Crystal	Symmetry	Case	Method	Result	experiment
ilmenite-type NiMnO3	-	-	HSE06 hybrid DFT	theoretical Eg 3.39 eV	NiMnO3 (rhombohedral, R-3): band gap = 2.2 eV (nanostructure, UV-visible absorption)
Cs2S4O13	C2/c	-	HSE06 hybrid DFT	theoretical Eg 6.94 eV	-
TbNi2P	Pnma	(101) surface, no spin	r2SCAN meta-GGA	work function Φ 2.61 eV	-
X1-Ho2SiO5	-	-	r2SCAN meta-GGA	formation enthalpy -3.69 eV atom⁻¹	-
Sn2(OH)Cl2F3	P1	-	HSE06 hybrid DFT	theoretical Eg 4.25 eV	-
CuInHfSe3	Cmcm	-	HSE06 hybrid DFT	theoretical Eg 1.14 eV	-
Hf2CO2	P-3m1	(0001) surface	r2SCAN+rVV10	IP 5.28 eV	-
Tb2CdTe4	Fd-3m	-	r2SCAN meta-GGA	shear modulus of elasticity 15 GPa; elastic modulus (E) 40 GPa	-
ordered ZnTe0.5Se0.5	R3m	-	QSGW with the vertex	vertex-corrected QSGW band gap 1.99 eV; Eg^dir (QSGW + vertex) 1.99 eV	ZnTe0.5Se0.5 (alloy, F-43m): band gap = 2.12 eV, band gap = 2.3 eV
Y5TaWO12	P-1	(01-1) surface	r2SCAN meta-GGA	γ_surf 1.05 J m-2	-
(11-22) Mn5Ge3 surface	P6_3/mcm	-	r2SCAN meta-GGA	work function Φ 4.27 eV	-
HfTaN2	Pbcm	-	r2SCAN meta-GGA	bulk modulus B0 312 GPa	-
(130) In14WN16 surface	Pmn2_1	-	r2SCAN meta-GGA	γ_surf 1.39 J m-2	-
PrPaO4	I4_1/amd	-	r2SCAN meta-GGA	formation enthalpy -3.93 eV atom⁻¹	-
Ba3SbBO3	P6_3/mmc	-	HSE06 hybrid DFT	mean atomic volume 24.7 Å3/atom	-
GdGeBO5	P2_1/c	-	HSE06 hybrid DFT	theoretical Eg 6.18 eV	-
Mg2RhCuSb2	P-4m2	-	r2SCAN+rVV10	magnetic moment per atom 0.00 μB/atom	-
ordered Mg0.5Cd0.5Se	I-42d	-	r2SCAN+rVV10	mass density 4.50 g/cm³; energy above the convex hull of competing phases 13 meV/atom; cohesion energy 3.22 eV atom⁻¹	-
CaLuYO4	Pnma	-	PBEsol, at the ground state's structure	estimated depth of the Ce³⁺ 5d level below the conduction band edge 0.18 eV	-
Ti24S25	C2	-	r2SCAN meta-GGA	formation enthalpy -1.62 eV atom⁻¹	-
Zr36Ni11N12Po	Pm	-	r2SCAN meta-GGA	formation enthalpy -1.03 eV atom⁻¹	-
K3Au4Te4	Pbam	-	r2SCAN meta-GGA	formation enthalpy -0.61 eV atom⁻¹	-
LuBiO4	Cmmm	-	r2SCAN+rVV10	magnetic moment per atom 0.00 μB/atom	-
(001) BaAcSiO3N surface	Pnma	-	r2SCAN meta-GGA	γ_surf 1.02 J m-2	-